DFT results

| crystal | symmetry | experiment | method | volume [Å³ per atom] |
|---|---|---|---|---|
| NiSi₂₆C₂₇ | No. 216 | - | DFT-r2SCAN | 10.4 |
| Ga₄SiO₈ | No. 12 | - | DFT-r2SCAN | 10.4 |
| MoMnB₂ | No. 38 | - | DFT-r2SCAN | 9.6 |
| BiInO₄ | No. 13 | - | DFT-r2SCAN | 13.1 |
| Mn2Fe3 | C2/c | - | DFT-r2SCAN | 13.3 |
| LuPdAl | No. 189 | - | DFT-r2SCAN | 18.9 |
| In₂TeS₄ | No. 87 | - | DFT-r2SCAN | 26.7 |
| β-MoB | Cmcm | MoB (I41/amd): volume 10.23 Å³/atom (diffraction) | DFT-r2SCAN | 10.3 |